DFT results

Crystal; Space group; Functional; Volume [Å³/atom]; measured
CsCl-type LiPd; Pm-3m; DFT-PBE; 13.4; volume 13.19 Å³/atom (diffraction)
rhombohedral BaAl2PbO6; R32, No. 155; SevenNet-l3i5+D3(BJ) (machine-learned potential); 11.4; -